First-principles data

Calculations on rhombohedral NaZr₂AsTe₂ (R3̄m) with LDA yield a net magnetic moment μ of 0.00 μB/atom.
With RPBE, we obtain for the (001) facet of tetragonal SiAs₄Se₈ (P4̄) (remark: on (001), next to As and Se) a dissociative adsorption barrier of gas-phase H₂ (RPBE) of 1.537 eV, a RPBE energy of the H₂ dissociation transition state relative to the gas-phase molecule and clean surface of 1.54 eV and a RPBE dissociative adsorption energy of H₂ (adjacent fragments) of 0.60 eV.
Calculations on a neutral vacancy on the N sublattice (V_N) in monoclinic Y₃Hf₄N₈ (C2/m) with r²SCAN yield a total magnetic moment change ΔM upon vacancy formation of 0.00 μ_B.
Calculations on the (331) facet of cubic Li₂PdAl (F4̄3m) with r²SCAN yield an E_surf of 0.97 J/m².
With r²SCAN+rVV10, we obtain for cubic YPtBi (yttrium platinum bismuth) (F4̄3m) (temperature: 300) (remark: without scattering by electrons; metallic, and in good metals electrons carry most of the heat; the lattice part leaves out scattering by electrons, so may be too high) a lattice thermal conductivity along the most conductive direction at 300 K (BTE, r2SCAN) of 7.18 W/m-K, a κ_L (avg., isotopically pure, 300 K, r2SCAN-BTE) of 7.20 W/m-K, a κ_lat along the a axis at 300 K from the phonon Boltzmann equation in r2SCAN of 7.18 W/m-K, a component of the lattice thermal conductivity tensor along b at 300 K (DFT-r2SCAN, BTE) of 7.18 W/m-K and a κ_ph ∥ c (300 K, BTE, r2SCAN) of 7.18 W/m-K.
With r²SCAN, we obtain for tetragonal Rh₁₈Zn₁₀SiB₈ (P4/mbm) a K_0 of 220 GPa.
With r²SCAN, we obtain for the (102) facet of FeB-type hafnium monoboride (Pnma) an electron work function of 4.06 eV.
Calculations on the (110) surface of Li2MgGeTe4 (I-4) with the study of adsorption in HSE06+D4 (starting from r²SCAN's structures) yield a HSE06-D4 adsorption energy of CO of -0.48 eV.
Calculations on tetragonal MgCdGe₂P₄ (I4̄) with a calculation of effective masses (r²SCAN on HSE06's structure, without spin-orbit coupling) yield a minimum directional electron effective mass of 0.36 m₀, a m*_e along the heaviest axis of 0.41 m₀, a DOS effective mass of electrons m_de of 1.37 m₀, an energy of the next band above the CBM at the same k-point, relative to the CBM of 0.44 eV, a smallest vertical gap to the next band up among states near the conduction band edge of 0.00 eV and an energy of the lowest opposite-spin conduction state above the conduction band minimum of 0.00 eV.
Calculations on In3PS3 (P3m1) with r²SCAN+rVV10 yield a V/N of 24.4 Å^3/atom.
Calculations on tetragonal strontium molybdate(VI) (ion: Cu, by: interstitial, directions: 1) with r²SCAN (on a learned potential's structures, which DFT didn't relax again where its forces were small, with any size correction from that potential's own relaxations) yield a copper interstitial migration energy along the most favorable pathway of 0.894 eV.
With r²SCANh, we obtain for Ru2Sn (Pnma) an enthalpy of formation of 0.11 eV per atom.
Calculations on Nb8Mn (I4/mmm) with r²SCAN yield a largest atomic magnetic moment of 3.11 μ_B, a μ_0M_s of 0.11 T, an abs(P(E_F)) of 20 % and a ferromagnetic stabilization energy relative to the lowest competing magnetic order of 11 meV per magnetic atom.
Calculations on Ba2Zn2ClF7 (P21/m) with PBEsol ΔSCF, scaled to measurement yield an estimated lowest 4f→5d absorption energy of Ce³⁺ of 4.29 eV.
With r²SCAN, we obtain for the (210) facet of A15 Mo₃Ir an electron work function of 4.47 eV.
With r²SCAN+rVV10, we obtain for tetragonal TlNdTe₄ (P4/nbm) a shear modulus of 19 GPa and an elastic modulus of 49 GPa.
Calculations on BaCe(CO3)2F (R-3m) with HSE yield a theoretical bandgap energy of 4.61 eV.
With the study of doping limits (r²SCAN+rVV10, against HSE06's band edges), we obtain for orthorhombic AgZnGaSe₃ (C222₁) a Fermi-level limit for hole doping, measured upward from the top of the valence band of 0.27 eV and an n-type doping limit below the CBM of 0.522 eV.
Calculations on tetragonal Nb₄NiGa (P4/mcc) with r²SCAN yield a K_0 of 186 GPa.
With HSE06, as a correction to r²SCAN, we obtain for the (0001) facet of corundum-type Mg₄Nb₂O₉ (remark: about 1.6 eV more on a face of like energy) an EA (HSE06) of 1.08 eV and an ionization energy of the lowest-energy surface (HSE06) of 6.46 eV.
With r²SCAN+rVV10, we obtain for rhombohedral YZnPO (R3̄m) a V/N of 16.3 Å^3/atom.
With HSE, we obtain for rhombohedral ordered Hg₀.₂Cd₀.₈Te (R3m) a theoretical direct band gap of 1.02 eV and a theoretical fundamental gap including spin–orbit effects of 0.72 eV. In the lab, Hg0.2Cd0.8Te (alloy, F-43m) shows a band gap of 1.05 eV (300 K, optical transmission).
Calculations on orthorhombic Hg₂CdTeSe₂ (Cmc2₁) with HSE06 with spin-orbit coupling yield an energy gap E_g from the HSE06 hybrid functional with spin–orbit interaction of 0.28 eV, an energy separation between the VBM and the split-off band in HSE06 of 0.550 eV, a VB-edge spin splitting Δ_v from HSE06 of 0.000 meV, a coefficient of the k-linear term in the valence-band-edge spin splitting calculated with HSE06 of 0.29 eV Å, a Rashba character of the spin texture around the valence band maximum in HSE06 of 99 % and a uniaxial share of the spin texture around the valence band maximum, calculated with HSE06 of 61 %.
With r²SCAN, we obtain for the (21̄1̄2) facet of trigonal WAlSi (P3₂12) an electron work function of 4.59 eV.
Calculations on Mn11Si8 (Pnma) with r²SCAN yield a K_0 of 140 GPa.
Calculations on olivine-type cadmium orthogermanate (Pnma) with r²SCAN yield a V/N of 13.8 Å^3/atom. When Cd2GeO4 (Pnma) is measured, the volume is 13.54 Å³/atom (diffraction).
Calculations on orthorhombic dichromium boride with r²SCAN yield a density ρ of 6.74 g/cm^3, a decomposition energy (negative if stable) of 58 meV atom⁻¹, a cohesive energy per atom of 4.61 eV per atom and a DOS at the Fermi level of 0.45 per eV per atom. Experiment gives it a density of 6.53 g/cm³ (orthorhombic, calculated from lattice constants).
With r²SCAN, we obtain for hexagonal ScAuGe (P6₃mc) a shear modulus of 51 GPa and an elastic modulus of 132 GPa.
With r²SCAN, we obtain for the (11-20) surface of AlB2-type ZrB2 (P6/mmm) an E_surf of 3.58 J/m².
Calculations on spinel CuZr₂S₄ with r²SCAN yield a K_0 of 94 GPa.
With r²SCAN, we obtain for the (001) facet of tetragonal Hf₅BN₄ (I4/m) (slab: large) a ΔE_H* (r2SCAN) of -0.20 eV, a ΔE_S* (r2SCAN) of -2.09 eV and a r²SCAN adsorption energy difference ΔE_H* − ΔE_S* of 1.89 eV.
Calculations on the (011) facet of imiterite (Ag₂HgS₂) (P2₁/c) with r²SCAN+rVV10 yield an ionization potential (IP) of 5.64 eV.